Calculated properties

At the DFT-PBE level, trigonal Pt2In3 (P-3m1) (remark: doubtful: the average over energy may be far from the value at the Fermi level itself, and can even change the other way) shows a density of states within about 0.2 eV of the Fermi level of 0.256 states/eV per atom. At the PET-OMAD-S (machine-learned potential) level, cubic LiPtAuGa (F-43m) (remark: without LO-TO splitting) shows a highest zone-center phonon frequency of 352 cm⁻¹. At the DFT-PBE level, rhombohedral CaSc2NbO6 (R32) shows a density of 4.162 g/cm³, a mean distance to the nearest neighbour of 2.000 Å, a lattice constant a of 5.646 Å, a lattice constant c of 13.82 Å and a mean distance from the Ca site to its 3 nearest neighbours of 2.223 Å. At the HSE06@PBE level, orthorhombic BN (Fmm2) (biaxially strained by -0.75% in the (010) plane) shows a theoretical smallest direct gap of 5.961 eV. Experimentally, BN (hexagonal (layered), P63/mmc) has a smallest direct gap of 6.42 eV (film, 300 K, photocurrent excitation spectroscopy). According to DFT-PBE, trigonal Ti3Nb2Mn7 (P-3m1) has a lattice constant a of 4.861 Å and a lattice constant c of 7.899 Å. At the DFT-r2SCAN level, orthorhombic Hf3ZrO8 (Cmmm) (at 5 GPa) shows a lattice constant a of 7.097 Å, a lattice constant b of 10.04 Å, a lattice constant c of 3.549 Å, a density of 9.915 g/cm³, a mean distance to the nearest neighbour of 2.168 Å and a shortest distance from Zr to its first shell of neighbours of 2.182 Å. According to DFT-PBE, tetragonal Hf3Ge2 (P4/mbm) has a formation energy of -0.69 eV per atom. At the DFT-PBEsol level, trigonal HfZrVN3 (P-3m1) (P-3m1 atomic arrangement with 0% mixed pairs) shows a density of states within about 0.4 eV of the Fermi level of 0.528 states/eV per atom. At the PET-OMAD-S (machine-learned potential) level, Mg2Zn2SeTe3 (Fmm2) (remark: without LO-TO splitting) shows a highest zone-center phonon frequency of 279 cm⁻¹. According to revPBE, GaTaC2 (P63mc) has a lowest optical phonon at the zone centre (negative if imaginary) of 53.85 cm⁻¹. At the AM05 level, cubic Ti3Mn (Pm-3m) shows a volume of 15.2 Å³ per atom. According to DFT (LDA), orthorhombic Cd2HgF6 (Immm) (biaxially strained by +1% in the (100) plane) (remark: doubtful) has a hole mass (harmonic mean over directions) of 4.847 m_e. At the DFT-PBE level, orthorhombic NiWSi4 (F222) shows a density of states within about 0.2 eV of the Fermi level of 0.686 states/eV per atom. At the DFT-PBEsol level, a freestanding sheet of ZrSSe (under an in-plane biaxial strain of +2%) (remark: without LO-TO splitting) shows a highest zone-center phonon frequency of 306 cm⁻¹. According to SevenNet-0 (machine-learned potential), monoclinic Bi4NO4I (C2/m) has a lowest optical phonon at the zone centre (negative if imaginary) of -208.0 cm⁻¹. According to DFT-r2SCAN, Sr2RuPbO6 (I4/m) has a largest spin moment on one atom of 1.459 μB. According to DFT (LDA), RuCoNiSi6 (P3m1) has a lattice constant a of 3.795 Å, a lattice constant c of 9.458 Å, a density of 5.450 g/cm³, a mean distance to the nearest neighbour of 2.298 Å, a shortest distance from Ru to its first shell of neighbours of 2.361 Å and a longest distance from Ru to its first shell of neighbours of 2.481 Å. According to DFT-PBE, Sc2GaN3 (P-3m1) has a volume of 10.9 Å³ per atom. According to vdW-DF2, trigonal In4PSb3 (P3m1) (biaxially strained by -0.8% in the (0001) plane) has a volume of 37.2 Å³ per atom. At the DFT-PBEsol level, stannite Cu2MnSnS4 (biaxially strained by +1% in the (110) plane) shows a strain normal to the (110) plane of -0.896 %. At the DFT-r2SCAN level, PtNiSi (F-43m) (at 20 GPa) shows a volume of 13.2 Å³ per atom. According to LAK, rhombohedral LaBi2FeO6 (R3) has a net magnetic moment of 0.50 μB per atom. According to DFT-PBE, hexagonal Ge3Sb4 (P63/m) (remark: without LO-TO splitting) has a highest zone-center phonon frequency of 205 cm⁻¹. At the DFT-PBEsol level, orthorhombic BaPbO3 (biaxially strained by +1.6% in the (001) plane) shows a theoretical smallest direct gap of 0.396 eV.